Calculated properties

At the DFT-PBEsol level, GaAgCl3Br [P1, #1] (+2% [100] uniaxial strain, lateral dimensions fixed) (remark: without LO-TO splitting) shows a highest zone-center phonon of 352 cm⁻¹. At the DFT-PBEsol level, Ga3CuY2 [Cm, #8] (remark: without LO-TO splitting) shows a highest zone-center phonon of 225 cm⁻¹. According to B3PW91, cubic perovskite barium metasilicate (remark: without LO-TO splitting) has a highest zone-center phonon of 536 cm⁻¹. At the hybrid DFT (HSE06) level, Cr2TaSiC4 [P3m1, #156] (under 4.5 GPa) (remark: without LO-TO splitting) shows a highest zone-center phonon of 745 cm⁻¹. At the hybrid DFT (HSE06) level, CuLa [Cmcm, #63] (remark: without LO-TO splitting) shows a highest zone-center phonon of 138 cm⁻¹. At the PET-OMAD-S (machine-learned potential) level, RhLaGe3 [I4mm, #107] (lattice fixed to that of LaCoGe3) (remark: without LO-TO splitting) shows a highest zone-center phonon of 291 cm⁻¹. Experimentally, unstrained RhLaGe3 (body-centred tetragonal, non-centrosymmetric, I4mm) has a highest zone-centre phonon of 267.1 cm⁻¹ (single crystal, 10 K, Raman scattering). At the DFT (r2SCAN) level, PbHgCu2Te4 [I-42m, #121] (remark: without LO-TO splitting) shows a highest zone-center phonon of 162 cm⁻¹. According to DFT-PBEsol, ordered MgSn0.5Si0.5N2 [I-42m, #121] (-4.5% [100] uniaxial strain) (remark: without LO-TO splitting) has a highest zone-center phonon of 783 cm⁻¹. According to r2SCAN+D3(BJ), Mg2Al2S3Te2 [P-3m1] (-1.6% biaxial strain in the (0001) plane) (remark: without LO-TO splitting) has a highest zone-center phonon of 581 cm⁻¹. At the MACE-MPA-0 (machine-learned potential) level, Cd2SnSiAs4 [I-42m] (+2.4% uniaxial strain along [100]) (remark: without LO-TO splitting) shows a highest zone-center phonon of 324 cm⁻¹. According to rVV10, δ-gallium monoselenide (-1% [11-20] uniaxial strain) (remark: without LO-TO splitting) has a highest zone-center phonon of 289 cm⁻¹. Measurements on unstrained GaSe (ε, P-6m2) find a highest zone-centre phonon of 308 cm⁻¹ (298 K, A1' mode, Raman). According to MACE-MPA-0 (machine-learned potential), chalcopyrite copper gallium ditelluride (+1.5% [001] uniaxial strain, lateral dimensions fixed) (remark: without LO-TO splitting) has a highest zone-center phonon of 188 cm⁻¹. According to r2SCAN+D3(BJ), Bi4SOSe2Cl4 [Cm, #8] (+1.5% [001] uniaxial strain) (remark: without LO-TO splitting) has a highest zone-center phonon of 473 cm⁻¹. According to hybrid DFT (HSE06), Ge5Si2C [Cmm2, #35] (under 4 GPa) (remark: without LO-TO splitting) has a highest zone-center phonon of 639 cm⁻¹. According to DFT-PBEsol, NaCaP [P-62m] (remark: without LO-TO splitting) has a highest zone-center phonon of 292 cm⁻¹. At the bond-order (force field) level, ordered Cd0.75Zn0.25Te [Amm2, #38] (+3% [100] uniaxial strain) (remark: without LO-TO splitting) shows a highest zone-center phonon of 220 cm⁻¹. According to PET-MAD-S 1.6 (machine-learned potential), ZnSn2BeTe4 [C2/m, #12] (remark: without LO-TO splitting) has a highest zone-center phonon of 224 cm⁻¹. According to DFT (r2SCAN), MgZn5S6 [Pmm2] (remark: without LO-TO splitting) has a highest zone-center phonon of 376 cm⁻¹. At the DFT-PBEsol level, LaInO3 [P63/mmc] (-3% uniaxial strain along [11-20]) (remark: without LO-TO splitting) shows a highest zone-center phonon of 615 cm⁻¹. At the hybrid DFT (HSE06) level, Zr4Al [I4/m] (remark: without LO-TO splitting) shows a highest zone-center phonon of 234 cm⁻¹. At the WC level, AuTiZr2 [P4/mmm, #123] (remark: without LO-TO splitting) shows a highest zone-center phonon of 254 cm⁻¹. According to DFT-PBEsol, Cu2GaBTe4 [I-4] (-1% uniaxial strain along [100]) (remark: without LO-TO splitting) has a highest zone-center phonon of 494 cm⁻¹. At the DFT-PBEsol level, LaTaO4 [I41/a] (remark: without LO-TO splitting) shows a highest zone-center phonon of 808 cm⁻¹. When LaTaO4 (P21/c) is measured, the highest zone-centre phonon is 832 cm⁻¹ (polycrystal, 97.5% dense, infrared reflectivity fit). At the hybrid DFT (HSE06) level, rock-salt lead monotelluride [Fm-3m, #225] (remark: without LO-TO splitting) shows a highest zone-center phonon of 21 cm⁻¹. When PbTe (Fm-3m) is measured, the highest zone-centre phonon is 31.46 cm⁻¹ (rocksalt, 296 K, inelastic neutron scattering).